First-principles data

[PET-OMAD-S+D3(BJ) (machine-learned potential)] MgTe in No. 225, uniaxial strain ∥ [111]: +1%: mean atomic volume = 24.6 Å^3/atom [measured: unstrained MgTe (P63mc): volume 32.42 Å³/atom (diffraction)]
[PBE+D3(BJ)] NbS₇SeW₃ in No. 156: mean atomic volume = 17.9 Å^3/atom
[PBE] NiPd₂Si₆ in No. 139: mean atomic volume = 15.4 Å^3/atom
[LDA] AuCu₃Sn₄ in No. 5, (001) biaxial strain, ε = +0.5%: mean atomic volume = 18.9 Å^3/atom
[MACE-MPA-0 (machine-learned potential)] CoF₆Ti in No. 225 (remark: not the ground state): mean atomic volume = 15.2 Å^3/atom
[EAM (force field)] Fe₅Ni₄Pt₃ in No. 6, (001) biaxial strain, ε = +2.4%: mean atomic volume = 11.9 Å^3/atom
[PBE+D3(BJ)] AgNa₂Sn in No. 194: mean atomic volume = 25.3 Å^3/atom
[WC] ordered Si₀.₅Ge₀.₂₅Sn₀.₂₅ in No. 25: mean atomic volume = 23.9 Å^3/atom